formula  symmetry  system  theory  remark  result  measured
cubic Nb6AlSn  Pm-3  -  SCAN  -  calculated band gap Eg 0.0 eV  -
monoclinic HfTiS2Se2  P2/m  -  rVV10  doubtful: the gap is so narrow that the bands may be crossed or inverted  calculated lowest direct bandgap 0.156 eV  -
orthorhombic In3Al2As2Sb3(100) surface  Imm2  film thickness 6.7 Å  r2SCAN meta-GGA  doubtful: it includes the strain energy of another functional's geometry  γ_surf 0.6 J m⁻²  -
SiGe2  P3m1  neutral Ge vacancy (site 6 of 8), 36-atom cell, Ge-rich  MACE-MPA-0 (machine-learned potential)  -  defect formation enthalpy ΔHf 1.7 eV  -
InAlN2  P3m1  (11-20) surface, 8.3 Å film  DFT (PBEsol)  -  γ_surf 1.5 J m⁻²  -
CdI2-type MgI2  P-3m1  S substituting for I, 1 in 18  r²SCAN+D3(BJ)  -  lattice constant a 4.137 Å; c-axis lattice parameter 6.877 Å; mean dopant-site bond length (CN = 3) 2.528 Å; change in average atomic volume -0.931 %  -
triclinic ordered Al1.25In0.75O3  P1  -  DFT (PBEsol)  -  V/N 10 Å³/atom  -
orthorhombic Cu2MnGeS4  Pmn2_1  -  r2SCAN meta-GGA  -  mh* (harmonic average over directions) 0.493 mₑ; largest atomic spin magnetic moment 4.322 Bohr magnetons  ordered moment = 4.3 μB (for Mn, neutron diffraction)
Ti3GeS4Se4  -  ultrathin sheet  DFT-LDA  -  calculated band gap Eg 0.0 eV  -
rock-salt hafnium nitride(001) surface  -  film thickness 8.9 Å  WC  doubtful: it includes the strain energy of another functional's geometry  γ_surf 1.8 J m⁻²  -
monoclinic HfZrS2Te2  Pm  ultrathin sheet, 2-layer-thick film  PBE+D3(BJ)  doubtful  electron work function 4.7 eV  -
hexagonal NaBaBi(10-10) surface  P-62m  film thickness 14.8 Å  PBE+D3(BJ)  doubtful: it includes the strain energy of another functional's geometry  γ_surf 0.7 J m⁻²  -
rock-salt PbTe  Fm-3m  (001) surface, 16.4 Å film  RPBE  -  CBM depth below vacuum 3.6 eV  PbTe (Fm-3m): electron affinity = 4.6 eV
rhombohedral ordered Na0.5K0.5Cl  R-3m  neutral point defect O_{i}, supercell size: 28 atoms  DFT (PBE)  -  largest displacement of a host atom 0.548 Å  -
hexagonal WMo6C7  P-6m2  -  SCAN  doubtful: it includes the strain energy of another functional's geometry  enthalpy of formation -0.1 eV atom⁻¹  -
trigonal Hf2CN  P-3m1  neutral point defect C_{N}, supercell size: 36 atoms  RPBE  -  electronic density of states near the Fermi level (within about 0.4 eV) 0.295 states/eV per atom  -
rhombohedral RbLaCl4(11-20) surface  R-3m  film thickness 7.6 Å  PET-OMAD-S (machine-learned potential)  -  γ_surf 0.1 J m⁻²  -
trigonal TaMoS4  P-3m1  point defect P_{S} (site 1 of 4), 1-in-24 replacement  PBE+D3(BJ)  -  lattice constant a 3.228 Å; c-axis lattice parameter 23.92 Å; mean dopant-site bond length (CN = 3) 2.456 Å; change in average atomic volume -0.218 %  -
orthorhombic ThWB4(010) surface  Cmmm  film thickness 9.6 Å  r2SCAN meta-GGA  -  γ_surf 2.3 J m⁻²  -
monoclinic ordered Ta0.5Nb0.5Al3  C2/m  point defect Sn_{Al} (next to 8 Al, 3 Nb and 1 Ta), 1-in-18 replacement  DFT (PBEsol)  -  lattice constant a 9.393 Å; b-axis lattice constant 3.850 Å; c-axis lattice parameter 7.703 Å; mean dopant-site bond length (CN = 12) 2.882 Å; change in average atomic volume 1.681 %  -
GeSi3  R3m  (11-20) surface, 3.9 Å film, hydrogen-capped  DFT (PBEsol)  -  slab thickness between the outermost non-H nuclei 1.937 Å; minimum interatomic distance excluding H atoms 2.339 Å  -
rhombohedral Sn3S2Se4  R3  -  HSE06@PBE  -  calculated lowest direct bandgap 1.727 eV  -
In3P2Sb  P3m1  Se substituting for Sb, 1 in 4  r2SCAN meta-GGA  doubtful  substitutional energy -0.5 eV  -
Ti2VMoN2  Imm2  -  DFT-LDA  -  electronic density of states near the Fermi level (within about 0.2 eV) 0.730 states/eV per atom  -